formula, space group, system, functional, remark, result, observed
cubic inverse perovskite Ca3GeO, -, "Pb-for-Ca substitution, 1/21 substitution", r2SCAN50, -, computed widest DOS gap near the Fermi level EF 2.572 eV; computed energy gap between occupied and unoccupied states 2.572 eV, "Ca3GeO (Imma): optical gap 0.8 eV (from a Tauc plot for a direct gap, at room temperature, by diffuse reflectance, on a pressed powder)"
hexagonal CaGeSr, #189, -, MS0, doubtful: the gap is so narrow that the bands may be crossed or inverted, computed lowest direct bandgap 0.056 eV, -
KRhF6, R-3m, "(11-20) surface, 11.3 Å film", HSE06, -, largest atomic spin magnetic moment 1.367 Bohr magnetons, -
ScCu2Al, Fm-3m, -, rVV10, doubtful: it includes the strain energy of another functional's geometry, E_form -0.42 eV atom⁻¹, -
MgPdCuO4, Imma, "neutral Cu vacancy, 28-atom cell, from the pure elements", vdW-DF, doubtful: it includes the strain energy of another functional's geometry, E_form 1.71 eV, -
NbCoGe, F-43m, "neutral Co interstitial, 48-atom cell", r2SCAN+rVV10, "doubtful: the moment doesn't fit the electron count, so bands are partly filled on this k-mesh", total magnetization of the cell 2.556 Bohr magnetons; largest atomic spin magnetic moment 1.583 Bohr magnetons, -
tetragonal CrMg6MnO8, #123, "neutral O interstitial, 32-site supercell", r²SCAN, -, mean density of states in a window of roughly ±0.4 eV centred on EF 0.043 states/eV per atom; spin polarization ratio near the Fermi energy 99.99 %; total magnetization of the cell 16 Bohr magnetons; largest atomic spin magnetic moment 4.221 Bohr magnetons, -
monoclinic AuCoTi2, #11, -, GGA-PBEsol, -, mean density of states in a window of roughly ±0.4 eV centred on EF 0.911 states/eV per atom, -
rhombohedral B13C2, #166, "In-for-B substitution (next to 2 C), 1/26 substitution", PBEsol+D3, -, mean density of states in a window of roughly ±0.4 eV centred on EF 0.124 states/eV per atom, -
orthorhombic Br3KTl2, #71, -, PET-OMat-S (machine-learned potential), -, atomic volume 38.5 Å³/atom, -
Pt5Ni4, C2/m, -, MEAM (force field), -, G_Hill 71.21 GPa; polycrystalline Young's modulus (Hill) 194.3 GPa; Poisson's ratio (Hill) 0.364; longitudinal sound velocity vl (polycrystalline) 4.460 km/s; shear sound speed (polycrystalline) 2.059 km/s; θD from the mean sound velocity 291.5 K, -
cubic IrNiY2, #225, -, GGA-PBEsol, -, atomic volume 19.0 Å³/atom, -
tetragonal Mo4Ta5V, #123, -, WC, doubtful: it includes the strain energy of another functional's geometry, E_form -0.15 eV atom⁻¹, -
TiAl3, I4/mmm, -, LDA, -, mean density of states in a window of roughly ±0.4 eV centred on EF 0.390 states/eV per atom, -
monoclinic MoO4Sr, #14, "(001)-oriented surface, slab thickness = 7.0 Å", HSE06, -, computed lowest direct bandgap 5.617 eV, -
tetragonal CrRu2Zn, #123, "(110)-oriented surface, slab thickness = 6.1 Å", GGA-PBEsol, -, surface energy γ 2.53 J m⁻², -